* β-KBiS₂, fixed TlBiS₂ cell: GW (G0W0@PBEsol) calculated band gap 2.20 eV [experiment: unstrained KBiS2 (R-3m): band gap 1.55 eV (powder, diffuse reflectance)]
* CaLa in P4/mmm, No. 123: DFT-PBEsol calculated band gap 0.00 eV
* zinc-blende BeSe in F-43m, No. 216: GW (G0W0@PBE) calculated band gap 3.75 eV [experiment: band gap 4.0 eV]
* B2 TiRu in Pm-3m, No. 221, ε_biax = -0.5% in the (001) plane: PBE+rVV10L calculated band gap 0.00 eV [experiment: unstrained TiRu (B2, Pm-3m): band gap 0 eV (a metal, no gap)]